Computed values

[HSE06@PBE] Mg3P2 (trimagnesium diphosphide) (Pn-3m): calculated band-gap energy = 1.8 eV; vs experimental value: Mg3P2 (Ia-3): band gap 1.6 eV (approximate value)
[HSE] MgLaScO4 (I4mm): calculated band-gap energy = 4.2 eV
[HSE06@PBE] BaAl2HfO6 (R32), external pressure of 6 GPa: calculated band-gap energy = 5.0 eV
[GGA-PBE] LiFeP2O7 (lithium iron(III) diphosphate) (P21), uniaxially strained by -2% along [001] (remark: not the ground state; doubtful): calculated band-gap energy = 1.0 eV; vs experimental value: unstrained LiFeP2O7 (P21): optical gap 2.58 eV (single crystal, absorption edge in optical transmission)
[PBE+D3(BJ)] ordered GaTe0.5Se0.5 (P-6m2), external pressure of 2 GPa (remark: doubtful: the gap is so narrow that the bands may be crossed or inverted): calculated band-gap energy = 0.1 eV; vs experimental value: GaTe0.5Se0.5 (alloy, monoclinic, C2/m): band gap 1.8 eV (nanostructure, photoluminescence)
[DFT-LDA] TiReSe4 (P-6m2): calculated band-gap energy = 0.0 eV
[GGA-PBE] AgInS2 (silver indium disulfide) (R-3m) (remark: doubtful: the gap is so narrow that the bands may be crossed or inverted): calculated band-gap energy = 0.0 eV; vs experimental value: AgInS2 (phase not stated): band gap 1.9 eV
[revTPSS] C15 TaV2 (Fd-3m), -4.5% biaxial strain in the (001) plane: calculated band-gap energy = 0.0 eV; vs experimental value: unstrained TaV2 (C-15, Fd-3m): band gap 0 eV (a metal, no gap)